Computed values

| Formula | Symmetry | Method | Formation energy [eV per atom] | experiment |
|---|---|---|---|---|
| Tl4MoO5 | Cc | r2SCAN | -1.35 | - |
| Ti2RuOs3Ge2 | Cmmm | r2SCAN | -0.46 | - |
| K2B3H11 | Cm | PBE | -0.30 | - |
| Mg3MoN4 | Cmcm | r2SCAN | -0.96 | - |
| Ra2YPaO6 | C2/m | r2SCAN | -3.58 | - |
| Mn2GeO4 | Pnma | r2SCAN | -1.90 | - |
| Mn3RhO6 | P1 | r2SCAN+U | -1.72 | - |
| BeO | P6_3mc | r2SCAN | -2.98 | BeO (bromellite, P63mc): formation enthalpy = -609.4 kJ/mol, or -3.158 eV/atom (298.15 K) |
| ThPt | Pnma | PBE | -1.20 | - |
| Cs3TeI | Pnma | PBE | -1.20 | - |
| FePd3 | Pmmn | r2SCAN | -0.15 | FePd3 (Pm-3m): formation enthalpy = -63.99 kJ/mol (high-temperature direct synthesis calorimetry) |
| CsTaTe3 | P63/mmc | PBE | -0.61 | - |